First-principles data

Within vdW-DF2, a 2D form of chromium(III) iodide (CrI3) in R-3 (2 ML) is found to have a calculated bandgap of 1.1 eV. Experimentally, CrI3 (R-3) has an optical gap of 1.51 eV (film, 2 layers, 10 K, transmission absorption spectroscopy).
O8 Sn1 Zr3 in P-43m was studied in HSE06 hybrid DFT, where its calculated maximum bandgap in the neighbourhood of the Fermi energy equals 5.822 eV and its calculated electronic gap between occupied and empty levels equals 5.822 eV.
Within HSE06 hybrid DFT, substitutional copper on the niobium site in cubic pyrochlore calcium pyroniobate (1 out of 8) is found to have a calculated electronic gap between occupied and empty levels of 0.138 eV.
Within HISS, a (1 0 0)-oriented surface of B1 Cr1 W1 in Immm (d_slab = 9.1 Å) is found to have a DOS within ~0.2 eV of E_F of 0.316 states/eV per atom.